Calculated properties

r²SCAN run on PbS (lead sulphide) [Amm2] finished: lattice parameter a = 4.120 Å, cell length b = 10.52 Å, c-axis length = 8.478 Å, ρ_calc = 6.489 g/cc, average distance from each atom to its closest neighbor = 2.742 Å; vs experiment: PbS (cubic, Fm-3m): density 7500 kg/m³ (299 K)
PBEsol run on MnNi5 [P-62m], biaxial ε_∥ = -1.5%, (0001) plane finished: N(E) within ~0.2 eV of E_F = 1.399 states/eV per atom, spin polarisation in the vicinity of the Fermi level = -18.67 %, maximum atom-resolved spin moment = 2.798 Bohr magnetons, E(ε) − E(0) = 6.062 meV atom⁻¹, mean biaxial stress (tension positive) = -6.334 GPa
revM06 run on Ba2SrWSe6 [C2/m] (remark: doubtful) finished: theoretical energy gap = 1.95 eV
LDA run on NbMn8Co3 [P3m1] finished: theoretical energy gap = 0.00 eV
PBEsol run on La2AgGa [Fm-3m] finished: formation energy = -0.39 eV per atom
MACE-MPA-0 (machine-learned potential) run on BaLaFeTiO6 [I-4] (remark: not the ground state; without LO-TO splitting) finished: ω_max(Γ) = 688 cm-1
mBJ run on Pb3HfTiMnO9 [P3m1] finished: average electron effective mass = 1.20 m_0
MS-B86bl run on Ta2Cd [I4/mmm] finished: N(E) within ~0.2 eV of E_F = 1.064 states/eV per atom, average electron speed at the Fermi level = 3.271 10⁵ m/s
PBEsol run on EuZnIn [Imm2], biaxial ε_∥ = +1.6%, (001) plane finished: maximum first-shell In–neighbour separation r_max = 3.443 Å, strain perpendicular to the (001) plane = -1.335 %
r²SCAN run on SiN2 [Pa-3], [001] axis strained uniaxially by -2.4% (remark: doubtful) finished: hole effective mass (harmonic mean over directions) = 0.715 m_0
r²SCAN run on Zr3Ir2PdGaAl2 [Amm2], at the lattice parameters of Ti3Ir2PdGaAl2 finished: reflectance at 589 nm = 53.42 %, refractive index at 589 nm = 3.824, optical extinction coefficient at a wavelength of 589 nm = 3.093, refractive index at 193 nm = 1.997, optical extinction coefficient at a wavelength of 193 nm = 2.465
TASK run on C10H14FeN4O12 [P-1], at 2 GPa finished: theoretical energy gap = 0.20 eV
LDA run on Fe (iron) [Fm-3m], [111] axis strained uniaxially by +0.5% finished: N(E) within ~0.2 eV of E_F = 1.612 states/eV per atom, average electron speed at the Fermi level = 3.791 10⁵ m/s, spin polarisation in the vicinity of the Fermi level = -6.11 %
PBEsol+DMFT run on Y2TiLi6 [P6/mmm] finished: largest long-lived d-shell local moment in the paramagnetic state = 1.660 Bohr magnetons, largest instantaneous d-shell magnetic moment = 2.276 Bohr magnetons, ratio of the quasiparticle effective mass to the band mass = 1.684
HSE06 run on MnPt14Sn [P4/mmm] (remark: doubtful: it includes the strain energy of another functional's geometry) finished: formation energy = -0.28 eV per atom
HSE06 run on TiNi6Pb [P4/mmm], at the lattice parameters of TiNi6Ge finished: N(E) within ~0.2 eV of E_F = 0.162 states/eV per atom, VRH shear modulus G = 118.7 GPa, VRH-averaged elastic modulus E = 312.8 GPa, single-crystal elastic constant C11 = 404.1 GPa, single-crystal elastic constant C12 = 225.8 GPa, single-crystal elastic constant C13 = 230.9 GPa
SevenNet-l3i5 (machine-learned potential) run on La2Y4Li5Au [I4/mmm] finished: volume per atom = 26.3 Å³ per atom
SevenNet-0 (machine-learned potential) run on Zr3IrCoNiAl3 [P-6], biaxial ε_∥ = +3.6%, (0001) plane finished: volume per atom = 16.7 Å³ per atom
r²SCAN run on CaNi3SiGe3O12 [R-3] finished: theoretical energy gap = 1.60 eV
PBEsol run on NpSn3 [Pm-3m], biaxial ε_∥ = +1.5%, (001) plane finished: volume per atom = 24.2 Å³ per atom; vs experiment: unstrained NpSn3 (Pm-3m): volume 24.77 Å³/atom (diffraction)
r²SCAN run on MnMo [P4/nmm] (remark: not the ground state; doubtful) finished: N(E) within ~0.2 eV of E_F = 0.866 states/eV per atom, average electron speed at the Fermi level = 3.860 10⁵ m/s, spin polarisation in the vicinity of the Fermi level = -16.28 %, maximum atom-resolved spin moment = 2.753 Bohr magnetons
r²SCAN run on Ba3CaSn2O8 [P-3m1] (remark: doubtful: two programs disagree under PBEsol) finished: hole effective mass (harmonic mean over directions) = 1.138 m_0
HSE06 run on Nb3TaRu4 [P4/mmm] finished: theoretical energy gap = 0.00 eV
r2SCAN+SOC run on EuS2 [P21/c] finished: magnetic moment = 2.05 μ_B/atom